DFT results

Experimentally, AlN (P63mc) has a static permittivity of 8.5 (wurtzite, approximate).
Task: estimate the LDA result for 2H-aluminum nitride.
Answer: low-frequency dielectric constant 8.4

As measured, unstrained HfO2 (phase not stated) has a static permittivity of 25 (298 K).
Q: What does PBE give for anatase hafnium oxide (-3% biaxial strain in the (001) plane, other dimensions held)?
A: The low-frequency dielectric constant is 11.4.

Q: What does PBEsol give for ordered Sc0.5Al0.5N in P4/mmm, #123 (remark: doubtful)?
A: The low-frequency dielectric constant is 68.3.

Q: What does PBEsol give for zinc-blende germanium carbide (+3% biaxial strain in the (001) plane)?
A: The low-frequency dielectric constant is 11.5.

Q: What does PBEsol give for rock-salt MgSe in Fm-3m (+2.4% biaxial strain in the (111) plane, other dimensions held)?
A: The low-frequency dielectric constant is 21.2.

Q: What does PBEsol give for delafossite AgLuO2 (+0.5% uniaxial strain along [11-20])?
A: The low-frequency dielectric constant is 11.1.

As measured, BiVO4 (C2/c) has a static permittivity of 68 (ceramic, microwave frequency).
Q: What does PBE give for tetragonal zircon bismuth vanadate?
A: The low-frequency dielectric constant is 49.2.

Measurements on PbF2 (Fm-3m) find a static permittivity of 29 (fluorite, single crystal, 298 K).
Task: estimate the PBEsol result for cubic lead fluoride.
Answer: low-frequency dielectric constant 24.5

When unstrained BaTiO3 (trigonal, R3m) is measured, the static permittivity is 500 (173 to 203 K, approximate, below 1e8 Hz).
Q: What does PBE give for rhombohedral barium titanate in R3m, #160 (+2% biaxial strain in the (0001) plane)?
A: The low-frequency dielectric constant is 28.3.

Q: What does PBEsol give for CdZn3Se4 in P-43m (remark: doubtful)?
A: The low-frequency dielectric constant is 11.0.

Q: What does PBEsol give for wolframite indium tantalate?
A: The low-frequency dielectric constant is 17.6.

Task: estimate the PBE result for Cs2FI in R-3m, #166 (at 6 GPa).
Answer: low-frequency dielectric constant 5.9

Q: What does PBE give for ScBiGa2O6 in R3?
A: The low-frequency dielectric constant is 27.8.

Task: estimate the PBEsol result for Mg2ZnO3 in Immm (-1.6% biaxial strain in the (010) plane).
Answer: low-frequency dielectric constant 13.4

Task: estimate the PBE+U result for rutile zinc fluoride in P4_2/mnm, #136.
Answer: low-frequency dielectric constant 7.8

In experiments on unstrained ZnS (F-43m), the static permittivity is 8.9 (300 K, oscillator fit to infrared reflectivity).
Task: estimate the PBEsol result for 4H-zinc sulfide in P6_3mc, #186 (+0.75% biaxial strain in the (0001) plane).
Answer: low-frequency dielectric constant 9.1

In the lab, unstrained La2O3 (P-3m1) shows a static permittivity of 30 (approximate).
Q: What does PBEsol give for A-lanthanum oxide (+1.5% biaxial strain in the (10-10) plane, other dimensions held)?
A: The low-frequency dielectric constant is 30.7.

Q: What does PBE give for Ca2MgMoO6 in I4/m?
A: The low-frequency dielectric constant is 44.0.

Q: What does PBEsol give for Cs2F2GaH4Li in C2/m, #12 (+1% uniaxial strain along [001])?
A: The low-frequency dielectric constant is 9.3.

As measured, Li2O (Fm-3m) has a static permittivity of 8.8 (polycrystal, 298 K).
Q: What does PBEsol give for lithium oxide in Fm-3m, #225?
A: The low-frequency dielectric constant is 7.3.

Q: What does PBEsol give for ordered In0.5Sc0.5N in Cm, #8?
A: The low-frequency dielectric constant is 12.9.

As measured, Si2N2O (Cmc21) has a static permittivity of 6.17 (dielectric measurement at 1 MHz).
Task: estimate the PBE result for sinoite (disilicon dinitride oxide).
Answer: low-frequency dielectric constant 6.2

Task: estimate the PBE+D3(BJ) result for ordered W0.25Mo0.75S2 in Pmm2, #25 (+3.6% shear strain between [100] and [010]).
Answer: low-frequency dielectric constant 12.6

Q: What does PBE give for ordered Sn0.2Si0.8C in I-4m2, #119 (remark: doubtful)?
A: The low-frequency dielectric constant is 11.2.